## In1 N1 [F-43m]
r2SCAN results
G: 55 GPa
elastic modulus: 145 GPa

## H1 Nb2 O3 Ta1 [P4/mmm]
r2SCAN results
G: 152 GPa
elastic modulus: 385 GPa

## Al3 Mn1 Ni2 [P-3m1]
r2SCAN results
G: 55 GPa
elastic modulus: 147 GPa

## Bi1 Sb1 Te3 [R3m]
r2SCAN+rVV10 results
G: 19 GPa
elastic modulus: 47 GPa

## HfTiO4 [Pca21]
r2SCAN results
G: 88 GPa
elastic modulus: 228 GPa

## Li4Au2InSn [I-42d]
r2SCAN results
G: 25 GPa
elastic modulus: 67 GPa

## In1 Na1 Te2 [R-3m]
r2SCAN results
G: 19 GPa
elastic modulus: 49 GPa

## alpha-LaC2
r2SCAN results
G: 39 GPa
elastic modulus: 102 GPa

## Cr1 O4 Ta1 [P2/c]
r2SCAN+U results
G: 101 GPa
elastic modulus: 263 GPa
lab value: Cr1 O4 Ta1 (alloy, P42/mnm): shear modulus = 107 GPa, Young's modulus = 268 GPa

## Cs4Hg3ZnIn2Al2Te12 [C2/c]
r2SCAN results
G: 9 GPa
elastic modulus: 23 GPa

## Si1 Ti1 Y1 [P4/nmm]
r2SCAN+rVV10 results
G: 61 GPa
elastic modulus: 151 GPa

## As1 Cu2 Na1 Se4 [I-42m]
r2SCAN results
G: 14 GPa
elastic modulus: 38 GPa